Computed values

formula	space group	case	functional	remark	result	measured
CaAuAs	P6<sub>3</sub>/mmc	-	PET-OMat-S (machine-learned potential)	-	cell volume per atom 23.0 Å3/atom	-
In<sub>2</sub>AlP<sub>2</sub>Sb	Imm2	(100)-plane biaxial strain: +1.5%	DFT-PBE	-	cell volume per atom 28.0 Å3/atom	-
TiOSe	F-43m	-	DFT-PBEsol	-	formation energy from the elements -1.13 eV atom⁻¹	-
Cr<sub>5</sub>Te<sub>8</sub>	P-3m1	-	PET-OMat-S (machine-learned potential)	-	cell volume per atom 25.2 Å3/atom	-
SiGe	P1	-	DFT-r2SCAN	without LO-TO splitting	ω<sub>max</sub>(Γ) 447 cm-1	Si0.5Ge0.5 (diamond-type random alloy, Fd-3m): highest zone-centre phonon 490 cm⁻¹ (film, 300 K, Raman scattering)
Fe<sub>4</sub>C	Pm-3m	ferromagnetically ordered	DFT (LDA)	doubtful	N(E) within ~0.4 eV of E<sub>F</sub> 1.044 states/eV per atom; spin polarisation of the electronic states near the Fermi level -26.24 %	-
CrFeBr6	-	sheet	rSCAN	not the ground state	magnetization M 1.00 μB per atom	-
V<sub>2</sub>S<sub>5</sub>	P2/m	pressurized to 3 GPa	DFT-PBEsol	-	cell parameter a 4.508 Å; cell length b 4.622 Å; c-axis length 7.075 Å; mass per unit volume 3.125 g/cc; average nearest-neighbour interatomic distance 2.155 Å; average V-site bond length (6 nearest neighbors) 2.294 Å	V2S5 (phase not stated) at ambient pressure: density 3 g/cm³ (specific gravity)
NiSb	P6<sub>3</sub>/mmc	lattice parameters set to PdSb values	DFT-PBEsol	-	average nearest-neighbour interatomic distance 2.739 Å; average Ni-site bond length (8 nearest neighbors) 2.751 Å	-
ZrMoN2	P-6m2	+1% biaxial strain in the (0001) plane	DFT-PBEsol	-	N(E) within ~0.2 eV of E<sub>F</sub> 0.442 states/eV per atom; avg. Fermi velocity v<sub>F</sub> 4.646 10⁵ m/s; strain energy 4.147 meV per atom; average of the two in-plane principal stresses (tension taken as positive) 5.120 GPa	-
wurtzite-derived MgGeN<sub>2</sub>	-	(001)-plane biaxial strain: +0.75%	DFT-PBEsol	-	longest N bond length in the first coordination shell 2.111 Å; (001) out-of-plane strain -0.490 %	-
PdNi7Si4	P-3m1	at 5 GPa	DFT-PBE	-	cell parameter a 3.906 Å; c-axis length 10.15 Å; mass per unit volume 7.792 g/cc; average nearest-neighbour interatomic distance 2.336 Å	-
Lu3PbS4	Pm-3m	-	DFT-PBE	-	mass per unit volume 8.334 g/cc; average nearest-neighbour interatomic distance 2.777 Å; cell parameter a 5.555 Å; average Pb-site bond length (6 nearest neighbors) 2.777 Å	-
Hf<sub>2</sub>TiWSi<sub>8</sub>	C222	applied [001]–[100] shear of +2.25%	DFT-PBEsol	-	N(E) within ~0.4 eV of E<sub>F</sub> 0.305 states/eV per atom	-
Mn<sub>2</sub>Ni<sub>3</sub>Au<sub>3</sub>	P-4m2	-	DFT-PBEsol	-	cell volume per atom 13.6 Å3/atom	-
L12 TaCo<sub>3</sub>	-	(110)-plane biaxial strain: -1.5%	BLYP	-	cell volume per atom 12.3 Å3/atom	unstrained TaCo3 (Pm-3m): volume 12.36 Å³/atom (diffraction)